* niobium silicide (Nb₆Si₅) [No. 72], (2 5 1) face: DFT-r2SCAN surface energy σ 2.21 J m-2
* Th-Al compound ThAl₃ [No. 194]: Eliashberg theory (on r2SCAN's linear response, with PBEsol's spin-orbit correction) Sommerfeld constant from r2SCAN with any spin-orbit coupling correction included 7.11 mJ/(mol K²), T_c (anisotropic Eliashberg, r2SCAN, any SOC correction included) 0.0 K, electron-phonon coupling constant λ 0.34, isotropic Eliashberg T_c (r2SCAN, SOC-corrected where applicable) 0.0 K, λ⟨ω²⟩ (r2SCAN, with any SOC correction) 203 meV², logarithmically averaged phonon energy ħω_log 17.5 meV
* CoRh2O4 [Fd-3m]: r2SCAN+U magnetic moment per atom 0.00 Bohr magnetons per atom
* MgCdSe2 [P-4m2]: DFT-HSE06 calculated energy band gap 2.49 eV
* Hg₃SbI₂Cl [No. 6]: r2SCAN+rVV10, without spin-orbit coupling conduction-band effective mass 0.15 m_0
* HfZrN2 [R-3m]: Eliashberg theory (on r2SCAN's linear response, with PBEsol's spin-orbit correction) Sommerfeld constant from r2SCAN with any spin-orbit coupling correction included 5.48 mJ/(mol K²), T_c (anisotropic Eliashberg, r2SCAN, any SOC correction included) 13.5 K, electron-phonon coupling constant λ 0.87, superconducting transition temperature from isotropic Eliashberg theory 12.7 K, spread of the SC gap Δ(k) over the FS (r2SCAN, incl. any SOC correction) 47 %, intrinsic London penetration depth from r²SCAN, with any correction for spin-orbit coupling 35 nm
* lithium chromium titanium oxide (Li₄Cr₅Ti₃O₁₆) [No. 3]: r2SCAN+U formation energy from the elements -2.66 eV per atom
* Tm4B6O15 [C2/c]: DD-r2SCANH (remark: 4f levels left out) minimum direct energy gap less the fundamental gap with the dielectric-dependent hybrid DD-r²SCANH 0.11 eV
* Sr5Cu2O8 [I4/mmm]: r2SCAN+U Γ_4ph/Γ_total of heat-carrying phonons at 300 K (r2SCAN+U, BTE) 9.8 %
* praseodymium magnesium germanide (Pr₄Mg₅Ge₆) [No. 36]: Boltzmann equation in r2SCAN (remark: without scattering by electrons; metallic, and in good metals electrons carry most of the heat; the lattice part leaves out scattering by electrons, so may be too high) ratio of largest to smallest principal lattice thermal conductivity at 300 K from the phonon Boltzmann equation at the r²SCAN level 1.68, 300 K lattice thermal conductivity (LTC) in the lowest-κ direction from r2SCAN Boltzmann transport calculations 2.17 W/mK, average κ_L (r2SCAN, 300 K) 2.67 W/mK
* TiTa4B6 [Cmmm]: DFT-r2SCAN bulk modulus B 292 GPa
* strontium tungsten nitride (SrWN₃) [No. 14]: DFT-r2SCAN electronic contribution to the dielectric constant from r2SCAN 5.72
* indium zirconium sulfide (InZr₂S₄) [No. 10]: r2SCAN+rVV10 plasma frequency along the a axis 3.08 eV, plasma frequency for light polarized along b 3.57 eV, c-axis plasma energy ħω_p 1.47 eV, intraband plasma frequency maximised over crystal directions 3.57 eV
* Bi12GaO20 [I23]: DFT-r2SCAN magnetic moment per atom 0.00 Bohr magnetons per atom
* matlockite PbClF: DFT-r2SCAN mean atomic volume 20.4 Å3/atom [measured: volume 20.40 Å³/atom (diffraction)]
* Zr-Ru compound Zr₄Ru [No. 87], (1 2 0) face: DFT-r2SCAN surface energy σ 1.77 J m-2
* lithium mercury oxide (Li₂HgO₂) [No. 139]: DFT-HSE06 mean atomic volume 11.7 Å3/atom
* magnesium zinc arsenide (Mg₂ZnAs₂) [No. 156]: DFT-HSE06 calculated energy band gap 1.14 eV
* silver magnesium indium telluride (AgMg₂InTe₄) [No. 121]: r2SCAN+rVV10 calculated density 4.86 g/cm^3, signed distance to the hull of all other phases (positive above) 9 meV/atom, cohesive energy of the solid 3.10 eV per atom
* Ni₂PrB₂C [No. 139]: DFT-r2SCAN ρ(300 K) for 8 nm × 8 nm wire (r2SCAN, SOC-corrected where applicable) 25.3 uOhm cm, Drude momentum relaxation time of electrons at 300 K in r2SCAN, with any spin-orbit coupling correction included 13.4 fs, electrical resistivity due to phonon scattering at 77 K in the Ziman approximation, using r2SCAN with any correction for spin-orbit interaction 1.92 uOhm cm, Drude plasma energy at the r2SCAN level, with any correction for the spin-orbit interaction 4.73 eV, relative temperature coefficient of the electron-phonon resistivity, d(ln ρ)/dT, at 300 K 0.418 % per K, resistivity along the most resistive direction divided by that along the least resistive (r²SCAN, any spin-orbit correction included) 1.70
* Sc-Zr-In compound ScZr₂In [No. 123]: r2SCAN+rVV10 magnetic moment per atom 0.00 Bohr magnetons per atom
* EuGe2-type SrGe₂: anisotropic Eliashberg theory in r2SCAN anisotropic Eliashberg T_c (r2SCAN) 0.0 K
* InGaF6 [R-3]: r2SCAN+U bulk modulus B 30 GPa
* cesium thallium mercury sulfide (CsTlHg₂S₄) [No. 23]: DFT-HSE06 calculated energy band gap 2.57 eV
* tondiite (Cu₃MgO₆H₆Cl₂): r2SCAN+U calculated density 3.42 g/cm^3, signed distance to the hull of all other phases (positive above) -18 meV/atom
* C40 NbSi₂ [No. 180], (22-43) face: DFT-r2SCAN workfunction 4.40 eV [measured: NbSi2 (P6222): work function 4.19 eV (298 K)]
* barium hafnium oxide (Ba₃Hf₂O₇) [No. 139]: r2SCAN's bands fitted to HSE06's (with spin-orbit coupling) bandgap of the input band structure (HSE06 with SOC) 5.17 eV
* Zn₅Se₄S [No. 156]: DD-RSH-CAM with spin-orbit coupling calculated DD-RSH-CAM minimum direct gap minus fundamental gap 0.00 eV
* SnHgAg₂SeS₃ [No. 8]: r2SCAN+rVV10 calculated density 5.90 g/cm^3, signed distance to the hull of all other phases (positive above) 31 meV/atom, cohesive energy of the solid 3.09 eV per atom
* Li-Zn-Al compound Li₃ZnAl₂ [No. 141], spin-orbit: if heavy: linear response in r2SCAN electron-phonon coupling constant λ 0.26
* lutetium vanadium oxide (Lu₂V₂O₇) [No. 2], temperature: 300, mass of: Lu, mass: 114.8: Boltzmann equation in r2SCAN+U, with Lu's mass set to 114.8 (remark: without scattering by spins) Tr(κ_ph)/3 at T = 300 K from the phonon Boltzmann equation at the r2SCAN+U level, with one atomic species assigned a different mass 6.72 W/mK, lattice thermal conductivity along the most conductive direction at 300 K from the Boltzmann transport equation (r2SCAN+U, atomic mass of one element changed) 7.52 W/mK, r2SCAN+U BTE phonon thermal conductivity κ_ph in the direction of poorest heat conduction at 300 K, with one element's atomic mass changed 6.00 W/mK, ratio of highest to lowest directional lattice thermal conductivity at 300 K from the Boltzmann transport equation with r2SCAN+U and a modified atomic mass for one element 1.25, mean lattice thermal conductivity κ_l at 300 K with all elements monoisotopic and one assigned a different mass (Boltzmann transport, r2SCAN with a Hubbard U) 6.73 W/mK, lattice thermal conductivity along the a axis at 300 K from the Boltzmann transport equation using r²SCAN+U, with the mass of one element altered 6.71 W/mK
* Ti4CrBi2 [I4/mcm], pH: 7: a Pourbaix diagram (r2SCAN+rVV10, with tabulated energies of ions and oxides) Pourbaix decomposition energy at pH 7 and 1.23 V 6.75 eV per atom, proportion of atoms other than O and H forming aqueous or gaseous species at 1.23 V and pH 7 14 %, V(O-containing solid products)/V(parent) at pH 7, E = 1.23 V 1.5